DFT results

At the DFT (PBEsol) level, MgGeFe4O8 in F-43m (spins alternating (001) planes) shows a calculated bandgap of 0.00 eV.
When unstrained Cs2TeI6 (Fm-3m) is measured, the optical gap is 1.59 eV (UV-vis reflectance). According to DFT-LDA, vacancy-ordered double perovskite cesium hexaiodotellurate(IV) ([110]–[001] shear strain: +2.4%) has a calculated bandgap of 0.97 eV.
At the PBE+D3(BJ) level, Hf3V2Se8Te2 in P3m1 shows a length of lattice vector a of 3.627 Å, a unit-cell edge length c of 30.06 Å, a theoretical density of 7.393 g/cc and an average nearest-neighbor distance of 2.628 Å.
At the r²SCANh level, Cu2Sc2S3Se in C2 (under 1.5 GPa) shows a calculated lowest direct bandgap of 2.155 eV.
At the PET-OMat-S (machine-learned potential) level, Ga3Al3PAs5 in P3m1 shows a cell volume per atom of 23.2 A^3/atom.
At the DFT (PBE) level, Rb4Pd3Ni3S8 in C2 (+2% (001) biaxial strain) shows a cell volume per atom of 25.4 A^3/atom.
At the hybrid DFT (HSE06) level, ordered Sb2Te0.75Se2.25 in Pm (-1% [010] uniaxial strain) shows a calculated bandgap of 0.89 eV.
At the WC level, WP in P63/mmc shows a N(E) within ~0.2 eV of EF of 0.374 states/eV per atom and an average Fermi velocity of 6.868 10⁵ m/s.
At the DFT (PBE) level, Co6HfZr2Si6 in C2/m (+3% biaxial strain in the (100) plane, other dimensions held) shows an average nearest-neighbor distance of 2.413 Å, a shortest Co–X distance (X in the first shell) of 2.270 Å and a distance from Co to its farthest first-shell neighbor of 2.285 Å.
At the PBE+U level, GdZn3As3 in Pnma shows a length of lattice vector a of 12.60 Å, a lattice constant b of 4.053 Å and a unit-cell edge length c of 11.50 Å.
According to DFT-LDA, HfSi5N8 in I-4 (remark: doubtful) has a harmonic mean of the directional hole effective masses of 1.484 mₑ.
At the DFT (PBE) level, Tl2Na2PBr in P4mm (remark: doubtful) shows a mean electronic dielectric constant ε∞ of 13.36 and a long-wavelength index of refraction (isotropic average) of 3.655.
At the HSE06@PBE level, Sr5As3H in P63/mcm shows a calculated bandgap of 1.33 eV.
According to MACE-MPA-0 (machine-learned potential), SrTi2SnO6 in Fm-3m has a compression modulus of 183 GPa.
According to DFT (PBE), MnFeNi2 in Pmmm (+2% (100) biaxial strain) has a length of lattice vector a of 2.590 Å, a lattice constant b of 3.500 Å, a unit-cell edge length c of 5.361 Å, a theoretical density of 7.796 g/cc, an average nearest-neighbor distance of 2.549 Å and a shortest Mn–X distance (X in the first shell) of 2.572 Å.
At the PET-OMat-S (machine-learned potential) level, bismuth disulfide in C2/m (remark: doubtful: it includes the strain energy of another functional's geometry) shows a formation energy per atom of -0.25 eV/atom.
At the DFT (r2SCAN) level, ordered Ti0.5Zr0.5C in P4/mmm shows a compression modulus of 238 GPa.
In the lab, unstrained MgSiO3 (Pbca) shows a volume of 10.41 Å³/atom (diffraction). According to DFT (PBEsol), LiNbO3-type magnesium metasilicate (-0.8% [1-100] uniaxial strain) has a cell volume per atom of 8.4 A^3/atom.
At the PBE+D3(BJ) level, WMo2S6 in P3m1 (-1% [11-20] uniaxial strain) shows a length of lattice vector a of 3.151 Å, a unit-cell edge length c of 18.05 Å, a theoretical density of 6.116 g/cc, an average nearest-neighbor distance of 2.396 Å, a shortest W–X distance (X in the first shell) of 2.401 Å and a distance from W to its farthest first-shell neighbor of 2.410 Å.
Experimentally, unstrained BaYMn2O5 (P4/nmm) has a saturation moment per atom of 0.1056 μB (powder, magnetization). According to DFT (PBEsol), BaYMn2O5 in P4/mmm (+2.4% [001] uniaxial strain) (remark: not the ground state) has a magnetic moment per atom of 0.90 μB per atom.
According to PBE+D3(BJ), InGa2AlO6 in R3 (-1.5% uniaxial strain along [1-100]) has a CBM effective mass of 0.26 mₑ.
According to DFT-LDA, Cs2Zn3N2Se in P6/mmm (on the lattice of Cs2Zn3N2S) has a calculated bandgap of 0.66 eV.
At the MACE-MPA-0 (machine-learned potential) level, magnesium metastannate in Pca21 shows a cell volume per atom of 11.3 A^3/atom.
According to PET-OMAD-S (machine-learned potential), In3NPAs in P3m1 has a formation energy per atom of 0.04 eV/atom.
According to DFT (PBEsol), NiCu in C2/m has a formation energy per atom of 0.04 eV/atom.
According to DFT-LDA, ordered W0.5Mo0.5 in Cmmm (remark: without LO-TO splitting) has a maximum zone-center phonon frequency (no LO-TO splitting) of 254 cm-1.
At the DFT (PBEsol) level, RhCo4 in R-3m (+0.5% [0001] uniaxial strain) shows a N(E) within ~0.2 eV of EF of 1.277 states/eV per atom, a near-EF spin polarization of -41.47 %, a largest local spin magnetic moment μ_spin of 1.719 μ_B, an E_strained − E_unstrained of 0.275 meV atom⁻¹ and a uniaxial stress (tension positive) of 1.946 GPa.
According to DFT (PBEsol), InGa2PSb2 in I-4m2 has a length of lattice vector a of 4.247 Å, a unit-cell edge length c of 18.20 Å, a theoretical density of 5.349 g/cc and an average nearest-neighbor distance of 2.566 Å.
At the r²SCAN+rVV10 level, TaWS2Se2 in P3m1 (+1% biaxial strain in the (0001) plane) shows a N(E) within ~0.4 eV of EF of 0.325 states/eV per atom.
At the LAK level, PtIr3 in P2/m shows a cell volume per atom of 15.4 A^3/atom.
At the DFT (PBEsol) level, ordered Ge0.75Si0.25O2 in P2/m (+2.4% (010) biaxial strain) shows a harmonic mean of the directional hole effective masses of 1.357 mₑ, an E_strained − E_unstrained of 11.87 meV atom⁻¹ and a ⟨σ∥⟩ (tension positive) of 8.513 GPa.
At the SevenNet-0 (machine-learned potential) level, PbSrGe2O6 in P4/mmm shows a compression modulus of 156 GPa.